1. Ga2Zn2O5 (space group R3m, #160), lattice fixed to that of Cd2Ga2O5: r²SCAN (remark: without LO-TO splitting) maximum zone-center phonon frequency (no LO-TO splitting) 573 cm⁻¹
2. B2 cobalt aluminide (space group Pm-3m, #221), +3% isotropic strain within the (111) plane: GGA-PBEsol (remark: without LO-TO splitting) maximum zone-center phonon frequency (no LO-TO splitting) 353 cm⁻¹
3. SrZnOTe (space group P63mc): r2SCAN+D3(BJ)-ATM (remark: without LO-TO splitting) maximum zone-center phonon frequency (no LO-TO splitting) 590 cm⁻¹
4. Cd6Si2N (space group Fm-3m, #225): GGA-PBEsol (remark: without LO-TO splitting) maximum zone-center phonon frequency (no LO-TO splitting) 355 cm⁻¹
5. MgRb2SiSe4 (space group I-42m, #121), lattice fixed to that of Rb2MgSiS4: GGA-PBEsol (remark: without LO-TO splitting) maximum zone-center phonon frequency (no LO-TO splitting) 422 cm⁻¹
6. W3Mo5 (space group P4/mmm): GGA-PBEsol (remark: without LO-TO splitting) maximum zone-center phonon frequency (no LO-TO splitting) 254 cm⁻¹
7. Li2RbF3 (space group I4/mmm, #139): r²SCAN (remark: without LO-TO splitting) maximum zone-center phonon frequency (no LO-TO splitting) 475 cm⁻¹
8. Cd3BeS2Te2 (space group P3m1), at 6 GPa: HSE06 (remark: without LO-TO splitting) maximum zone-center phonon frequency (no LO-TO splitting) 617 cm⁻¹
9. hexagonal SnPt: PET-OMAD-S (machine-learned potential) (remark: without LO-TO splitting) maximum zone-center phonon frequency (no LO-TO splitting) 187 cm⁻¹
10. K3SH (space group Pm-3m, #221): LDA (remark: without LO-TO splitting) maximum zone-center phonon frequency (no LO-TO splitting) 891 cm⁻¹
11. TaTiBa2O6 (space group P4/mmm, #123): GGA-PBEsol (remark: without LO-TO splitting) maximum zone-center phonon frequency (no LO-TO splitting) 628 cm⁻¹
12. ScAgGa2 (space group P4/mmm): MACE-MPA-0 (machine-learned potential) (remark: without LO-TO splitting) maximum zone-center phonon frequency (no LO-TO splitting) 213 cm⁻¹
13. thortveitite-type indium disilicate, uniaxial strain ∥ [001]: +1%: SOGGA (remark: without LO-TO splitting) maximum zone-center phonon frequency (no LO-TO splitting) 1128 cm⁻¹ [observed: unstrained In2Si2O7 (C2/m): highest zone-centre phonon 1175 cm⁻¹ (infrared spectroscopy)]
14. Li2AgZn (space group P4/mmm), at 6 GPa: HSE06 (remark: without LO-TO splitting) maximum zone-center phonon frequency (no LO-TO splitting) 431 cm⁻¹
15. Ca2HfZrAs4 (space group P2/m): PET-OMat-S (machine-learned potential) (remark: without LO-TO splitting) maximum zone-center phonon frequency (no LO-TO splitting) 223 cm⁻¹
16. Ga2Cu2ScY (space group P-3m1, #164): SevenNet-0 (machine-learned potential) (remark: without LO-TO splitting) maximum zone-center phonon frequency (no LO-TO splitting) 193 cm⁻¹